compound; space group; functional; B_0 [GPa]; measured
BaPb; Cmcm; DFT (r2SCAN); 27; -
GeTe; Pnma; r2SCAN+rVV10; 25; GeTe (R3m): bulk modulus = 36.7 GPa (resonant ultrasound spectroscopy at room temperature)